Calculated properties

Co₃Fe (110) [P4/mmm] (3.5 Å slab) was studied in PBE, where its work function equals 4.56 eV.

Within r2SCAN, low-temperature Ir₂LaSi₂ (100) (8.3 Å slab) is found to have a work function of 4.11 eV.

Within PBEsol, P-site Ge in Y₂PCl₃ [P4/mmm] (substitution level 1/4) is found to have a substitution energy of 1.35 eV.

Ga₂In₂P₂SbAs [Cm] was studied in PET-OMAD-S+D3(BJ) (machine-learned potential), where its formation energy equals -0.12 eV per atom.

Ga₄Mn [Im3̄m] was studied in PBEsol, where its lattice constant a equals 5.536 Å. Measurements on it find a = 5.596 Å (cubic PtHg4 type, 300 K, powder X-ray diffraction).

SnCuAg₂ (100) [Pmn2₁] (4.6 Å slab) was studied in LDA, where its surface energy equals 0.96 J/m².

Within PBE+D3(BJ), an isolated sheet of BiSb₃Se₂Te₄ [Cm] (2L) is found to have a hole mass (harmonic mean over directions) of 0.292 m_e.

The (100) surface of LaRuSi3 [I4mm] (6.4 Å film) was studied in r2SCAN, where its work function equals 3.98 eV.

HgFe₃C [Pm3̄m] was studied in PBE (remark: doubtful), where its density of states within about 0.4 eV of the Fermi level equals 1.059 states/eV per atom.

Ru [Fm-3m] was studied in PBEsol, where its lattice constant a equals 3.766 Å, its density equals 12.56 g/cm³, its mean distance to the nearest neighbour equals 2.663 Å and its shortest distance between two atoms equals 2.663 Å. In experiments on Ru (hcp, P63/mmc), the density is 12.2 g/cm³ (293 K).

GeSb₂Se₄ [R3m] was studied in rev-vdW-DF2, where its computed smallest direct gap equals 0.371 eV.

An isolated sheet of PtZrS₂Se₂ [Pm] (4L) was studied in LDA (remark: doubtful), where its electron affinity equals 5.22 eV.